DFT results

| Compound | Symmetry | System | Functional | Theoretical band-gap energy [eV] | experimental value |
|---|---|---|---|---|---|
| AgSc4AlSe8 | P-42m | +2.4% uniaxial strain along [100] | DFT-PBEsol | 1.6 | - |
| Np3Tl | Pm-3m | - | DFT-PBEsol | 0.0 | - |
| Y2Ni2Ga3 | C2/m | +1.5% shear strain between [010] and [001] | vdW-DF-C09 | 0.0 | - |
| B2PSb | R3m | - | DFT-r2SCAN | 0.4 | - |
| HgTe | Pnma | - | r²SCAN+D3(BJ) | 0.5 | HgTe (zincblende, F-43m): band gap = 0.0 eV (298 K, zero-gap, direct) |
| L12 Pt3Ga | Pm-3m | +2.25% shear strain between [110] and [001] | DFT-PBEsol | 0.0 | - |
| LaTaN2O | Fmmm | +0.5% biaxial strain in the (100) plane | B3PW91 | 2.0 | unstrained LaTaN2O (alloy, C2/m): band gap = 1.9 eV (optical measurement) |
| C7H8N4Te | P21 | -1% biaxial strain in the (010) plane | r²SCAN+D3(BJ) | 1.7 | - |
| Ag2GeSTe2 | Cmc21 | - | DFT-PBEsol | 0.0 | - |
| Sc4SnTe3 | Pm-3m | on the lattice of Sc4GeTe3 | r²SCAN+SOC | 0.0 | - |
| In2NP | P3m1 | P3m1 order with 12% unlike pairs | LAK | 0.0 | - |
| PuRh3 | Pm-3m | +2.4% biaxial strain in the (111) plane | r²SCAN+SOC | 0.0 | unstrained PuRh3 (AuCu3 type, Pm-3m): band gap = 0 eV (metallic, no gap) |